r²SCAN run on monoclinic AlRuCo4 (C2/m) finished: volume = 11 Å³/atom
r²SCAN run on pyrochlore Sc2Si2O7 (Fd-3m) finished: shear modulus = 165 GPa, Young's modulus = 410 GPa; vs experimental value: Sc2Si2O7 (beta (type C), C2/m): Young's modulus 229 GPa (ceramic, 300 K, nanoindentation)
r²SCAN run on Y2Pt (Pnma), (210) surface finished: adsorption energy of whole CH4 in r2SCAN = -0.24 eV
the study of doping limits (r²SCAN, against HSE06's band edges) run on tetragonal Hf3Ba4O10 (I4/mmm) finished: n-type doping limit below the conduction-band bottom = 0.04 eV, p-type doping limit above the valence-band top = 0.81 eV
HSE run on orthorhombic VNa3O4 (Pmn21) finished: computed least direct gap = 5.82 eV
r²SCAN+rVV10 run on clinoenstatite-type MgGeO3 finished: density = 4.47 g/cm³, energy above competing phases = 3 meV/atom, cohesive energy = 5.29 eV/atom; vs experimental value: MgGeO3 (ilmenite, R-3): density 4.97 g/cm³
r²SCAN run on orthorhombic BiPdCa (Pnma) finished: bulk modulus = 66 GPa
r²SCAN run on CaCu3S3 (R-3) finished: shear modulus = 30 GPa, Young's modulus = 79 GPa
r²SCAN run on monoclinic ScCuSe2 (C2/m) finished: net moment = 0.0 μB/atom
r²SCANh run on monoclinic VCaSi2O6 (C2/c) finished: volume = 11 Å³/atom
r²SCAN+rVV10 run on Nd3ZnO (Cmcm) finished: density = 7.39 g/cm³, energy above competing phases = -10 meV/atom, states at Fermi level = 0.64 per eV per atom
RPA on RPBE's orbitals, for r²SCAN's lowest face run on GaN finished: surface energy by the RPA = 1.99 J/m²
r²SCAN run on (211)-oriented cubic Pb26Hg surface (Fm-3m) finished: surface energy = 0.3 J/m2
r²SCAN+rVV10 run on Hf2InC MAX phase (P63/mmc), (20-21) surface finished: surface energy = 2.3 J/m2
r²SCAN run on Zr8C4O3 (C2/m), (001) surface finished: surface energy = 1.6 J/m2
r²SCAN run on (01-12)-oriented hR24-WB3 surface finished: work function = 5.4 eV